| Compound | Symmetry | Case | lab value | Method | Remark | Result |
|---|---|---|---|---|---|---|
| SrCaSn$_2$O$_6$ | P4/mmm, No. 123 | - | - | r2SCAN | - | volume 13.2 Å³/atom |
| luzonite AlGa$_3$As$_4$ | - | - | - | MACE-MPA-0 (machine-learned potential) | - | volume 23.6 Å³/atom |
| Si$_2$GeC | P3m1, No. 156 | - | - | LDA | - | lattice constant a 3.397 Å; lattice constant c 5.880 Å; density 3.979 g/cm³; mean distance to the nearest neighbour 2.019 Å |
| SrMn3O7 | Pmmn | - | - | r2SCAN | - | magnetic moment 0.00 μB/atom |
| PbSnO$_2$ | P4mm, No. 99 | - | - | PBE+D3(BJ) | without LO-TO splitting | highest zone-center phonon 429 cm-1 |
| Pb2TiSnO6 | P4mm | - | - | PBE | doubtful: it includes the strain energy of another functional's geometry | formation energy -1.80 eV/atom |
| GeCrTe$_3$ | R$\bar{3}$, No. 148 | (0001)-plane biaxial strain: -1% | unstrained GeCrTe3 (R-3): volume = 27.36 Å³/atom (270 K, diffraction) | PBE+D3(BJ) | - | volume 26.3 Å³/atom |
| K$_2$TaAsO$_6$ | Fm$\bar{3}$m, No. 225 | - | - | LDA | - | computed band gap 1.36 eV |